Calculated properties

Calculations on Sc4Ge2O (I4/mmm) with PBEsol yield a lowest zone-center optical phonon frequency (negative if imaginary) of 110.2 1/cm. Calculations on Ga2Al2PSb2As (Pmm2) with GAM yield an incompressibility of 52 GPa. Experiment gives MgZn3O4 (alloy, P63mc) a band gap of 3.83 eV (film, optical absorption). Calculations on MgZn3O4 (010) (P21/m) (d_slab = 4.5 Å) with r2SCAN+D3(BJ) (remark: doubtful: the gap is so narrow that the bands may be crossed or inverted) yield a computed direct band gap of 0.149 eV. Calculations on IrRhNi2Al4 (11-20) (R-3m) (d_slab = 10.4 Å) with LDA yield a work function φ of 5.1 eV. Calculations on a neutral O vacancy (site 3 of 4) in BaLaNiBiO6 (Cm) (30-atom cell) with r2SCAN yield a maximum site-projected spin moment of 1.612 μ_B. Calculations on In substituting for Ge in clinopyroxene CaZnGe2O6 (C2/c) (1 in 8) with DD-RSH-CAM yield a computed energy gap between occupied and unoccupied states of 3.760 eV, a cell spin magnetic moment of 1 μ_B and a maximum site-projected spin moment of 0.839 μ_B. With PBEsol, we obtain for FeIn2S4 (101) (I-42m) (d_slab = 9.9 Å) a net spin moment of 0.6 μB per atom. Calculations on neutral V_{Mn} in Rb2MnF5 (P4/mmm) (32-atom supercell) with RS-DDH yield a computed largest spacing between adjacent energy levels near the Fermi level of 2.676 eV, a computed energy gap between occupied and unoccupied states of 1.546 eV, a cell spin magnetic moment of 1 μ_B and a maximum site-projected spin moment of 3.451 μ_B. With r2SCAN+D3(BJ), we obtain for an atomically thin sheet of Pt3Sn2SeS9 (Cm) (thickness 1 layer) (remark: doubtful) a VBM depth below vacuum of 6.1 eV. Calculations on Zr3TaSi2 (110) (Fmm2) (d_slab = 11.3 Å) with HSE06 yield a computed band gap E_g of 0.0 eV. Calculations on the (110) surface of WIr2In (P4/mmm) (12.1 Å film) with PBEsol yield a work function φ of 4.7 eV. With HSE06, we obtain for Al_{Ga} in rock-salt GaTe (Fm-3m) (1-in-27 replacement) (remark: doubtful) a substitution energy E_sub of -0.5 eV.